WS3 (tungsten sulfide) [#191]
functional: rVV10
remark: doubtful: it includes the strain energy of another functional's geometry
ΔEf: -0.14 eV atom⁻¹

Si3C [#115]
functional: DFT (PBEsol)
D(E) averaged from about 0.2 eV below to about 0.2 eV above EF: 0.155 states/eV per atom
mean carrier speed at the Fermi energy: 4.147 10⁵ m/s

Ni3Sn4 [C2/m], +0.5% uniaxial strain along [010]
functional: PET-MAD-S 1.6 (machine-learned potential)
atomic volume: 17.7 Å³ per atom
measured: unstrained Ni3Sn4 (C2/m): volume 17.86 Å³/atom (diffraction)

ZrSnS4 (zirconium tin sulfide), ultrathin sheet, +2.4% uniaxial strain in its plane, at right angles to a shortest lattice vector
functional: PET-MAD-S 1.6 (machine-learned potential)
total energy per atom referenced to zero strain: 4.358 meV/atom
σ2D (uniaxial, tensile positive): 1.430 N/m

KC (potassium carbide) [#142]
functional: DFT (PBEsol)
isotropic shear modulus μ (Hill approximation): 8.62 GPa
isotropic Young's modulus in the Voigt–Reuss–Hill (VRH) scheme: 22.72 GPa
C11: 32.16 GPa
C12: 16.44 GPa
C13: 13.08 GPa

GaBN2 [R3m]
functional: DFT-LDA
ΔEf: -0.81 eV atom⁻¹

PbGe9 (lead germanide) [#8]
functional: DFT (PBE)
⟨dNN⟩ (Pb site, 4-fold coordination): 2.721 Å

CsO3Cl [#62], +2.4% biaxial strain in the (001) plane
functional: DFT (PBEsol)
calculated direct gap Eg,dir: 5.551 eV

MoSnTe4 (molybdenum tin telluride) [#187]
functional: TPSS
remark: doubtful: it includes the strain energy of another functional's geometry
ΔEf: -0.09 eV atom⁻¹

Mn6RuPdN2 (manganese ruthenium palladium nitride) [#123], +1.5% biaxial strain in the (001) plane
functional: DFT (PBEsol)
remark: doubtful
D(E) averaged from about 0.2 eV below to about 0.2 eV above EF: 0.806 states/eV per atom
spin polarization near the Fermi level: 12.66 %
max. atomic spin moment ms: 3.251 Bohr magnetons

Ga3AlN2P2 [#156], -2% biaxial strain in the (11-20) plane
functional: DFT (PBE)
D(E) averaged from about 0.2 eV below to about 0.2 eV above EF: 0.068 states/eV per atom

CdSnO3 (cadmium tin oxide) [#155], on the lattice of ZnSnO3
functional: r²SCAN+rVV10
direction-averaged hole mass mh (harmonic mean): 1.296 mₑ